First-principles data

Ag2PtNiO4 [#10], uniaxially strained by +3% along [010], zero transverse strain | r²SCAN (remark: without LO-TO splitting) | top zone-centre optical mode 672 cm⁻¹
InCu2Mg3 [#123] | HSE | formation energy per atom -0.11 eV/atom
Cd2InZnSr [#5] | LDA | electronic density of states near the Fermi level (within about 0.4 eV) 0.477 states/eV per atom
L11 CuPt [#166] | LDA (VWN) | electronic density of states near the Fermi level (within about 0.2 eV) 0.433 states/eV per atom | average Fermi velocity 7.298 10⁵ m/s
indium arsenate [#88] | r2SCAN+rVV10 | formation energy per atom -1.68 eV/atom; vs lab value: InAsO4 (phase not stated): formation enthalpy -233.8 kcal/mol (298 K)
Sn2Pb3S2Se3 [#160] | GGA-PBEsol (remark: without LO-TO splitting) | top zone-centre optical mode 219 cm⁻¹
bromosilane [#31] | LDA | calculated band-gap energy 3.78 eV
AgCo2MnN [#123] | r²SCAN | net spin moment 1.37 Bohr magnetons per atom
Ti2SSe3 [#6] | BEEF-vdW | cell volume per atom 23.1 Å³/atom
InAl7 [#225] | GGA-PBEsol | cell volume per atom 17.4 Å³/atom
SnGeO4 [#119], ε_biax = -1% in the (001) plane | PET-OMAD-S (machine-learned potential) | strain energy per atom 1.844 meV atom⁻¹ | average in-plane normal stress (+ tensile, − compressive) -2.450 GPa
Sc5P4As [#71] | SevenNet-l3i5 (machine-learned potential) | Debye temperature from elastic wave velocities 382.2 K
InLaSi2 [#164], ε_biax = -1.5% in the (11-20) plane | r²SCAN | electronic density of states near the Fermi level (within about 0.2 eV) 0.277 states/eV per atom | strain energy per atom 4.140 meV atom⁻¹ | average in-plane normal stress (+ tensile, − compressive) -1.882 GPa
D022 Ni3Nb | r2SCAN+SOC | cell volume per atom 12.1 Å³/atom; vs lab value: volume 12.14 Å³/atom (diffraction)
dimolybdenum carbide [#164] | LDA (remark: doubtful: it includes the strain energy of another functional's geometry) | formation energy per atom -0.12 eV/atom; vs lab value: Mo2C (phase not stated): formation enthalpy -10.9 kcal/mol, or -0.158 eV/atom (298 K)
SnCeO4 [#123], ε_biax = -1.5% in the (001) plane | GGA-PBEsol (remark: without LO-TO splitting) | top zone-centre optical mode 608 cm⁻¹
Hg4Pb2Se3S3 [#1], ε_biax = +2% in the (001) plane | HSE | calculated minimum vertical band gap 2.061 eV
Mg2Zn4Se3Te3 [P3m1] | r2SCAN+rVV10 | cell volume per atom 26.6 Å³/atom
Mg6TeS5 [#8] | r2SCAN+D3(BJ) | lowest optical phonon frequency at Γ (imaginary shown as negative) 89.68 cm⁻¹
Zn2Sr [#141] | GGA-PBEsol | formation energy per atom -0.20 eV/atom
HfNi4Ga [Cmmm] | HSEsol | calculated band-gap energy 0.00 eV
cubic antiperovskite AuCa3N, +1.2% [001] uniaxial strain | MS-PBEl | electronic density of states near the Fermi level (within about 0.2 eV) 0.538 states/eV per atom | strain energy per atom 0.954 meV atom⁻¹ | uniaxial stress (tension positive) 1.138 GPa
Sc3MoSn2N2 [P3m1] | GGA-PBEsol | resistivity ρ at 300 K 24.6 μΩ cm
CuTaHf [#129] | LDA (remark: doubtful: it includes the strain energy of another functional's geometry) | formation energy per atom 0.09 eV/atom
Al3PAsSb [#156], ε_biax = +1.6% in the (11-20) plane | B3PW91 | calculated minimum vertical band gap 1.548 eV
ZrCo3B [Pm-3m] | HSE | cell volume per atom 11.1 Å³/atom
Ir2RhNb [#123] | SG4 | electronic density of states near the Fermi level (within about 0.2 eV) 0.412 states/eV per atom | average Fermi velocity 6.089 10⁵ m/s | directionally averaged bare plasma frequency 5.595 eV | intraband plasma frequency ω_p (E ∥ ab) 5.713 eV | intraband plasma frequency ω_p (E ∥ c) 5.350 eV | orientationally averaged ρλ figure of merit 11.14 10⁻¹⁶ Ω m²
AlNbW2 [#131] | TM | cell volume per atom 15.8 Å³/atom
CuZnBa4O6 [#12] | AM05 (remark: doubtful: it includes the strain energy of another functional's geometry) | formation energy per atom -2.12 eV/atom
AlNaS2 [#122] | PET-OMAD-S (machine-learned potential) | second-order elastic constant C44 21.34 GPa | Poisson's ratio (Voigt–Reuss–Hill average) 0.320 | speed of sound (longitudinal, polycrystalline) 4.980 km/s | polycrystalline transverse sound velocity 2.560 km/s | Debye temperature from elastic wave velocities 303.2 K
VRu2Si [P4/mmm] | SCAN+rVV10 | electronic density of states near the Fermi level (within about 0.2 eV) 0.641 states/eV per atom | average Fermi velocity 3.918 10⁵ m/s
Au3Zn [P-6m2] | optB86b-vdW | second-order elastic constant C13 121.3 GPa | second-order elastic constant C33 212.2 GPa | second-order elastic constant C44 32.43 GPa | Poisson's ratio (Voigt–Reuss–Hill average) 0.416 | speed of sound (longitudinal, polycrystalline) 3.269 km/s | polycrystalline transverse sound velocity 1.238 km/s